First-principles data

formula; symmetry; case; experiment; functional; remark; result
Zr2TiSn2Se10; P3m1; In substituting for Sn (site 1 of 2), 1 in 6; -; DFT-LDA; doubtful: it includes the strain energy of another functional's geometry; substitution energy 0.20 eV
hexagonal GaInO3; P63/mmc; Re substituting for Ga, 1 in 6; undoped GaInO3 (β-Ga2O3 type, C2/m): band gap 3.3 eV (approximate); DFT (PBEsol); doubtful: the moment doesn't fit the electron count, so bands are partly filled on this k-mesh; "calculated width of the largest electronic gap close to E_F 1.098 eV; calculated electronic gap between occupied and empty levels 0.000 eV"
InCu3BaS4; Ama2; Bi substituting for S (site 1 of 3), 1 in 16; undoped InCu3BaS4 (Ama2): band gap 2.02 eV (UV-vis diffuse reflectance); r2SCAN+rVV10; -; "calculated width of the largest electronic gap close to E_F 0.927 eV; calculated electronic gap between occupied and empty levels 0.000 eV"
MnTe2; P-3m1; sheet, 1 layer; -; DFT-LDA; doubtful; magnetocrystalline anisotropy energy (positive for an easy axis) -0.229 meV per atom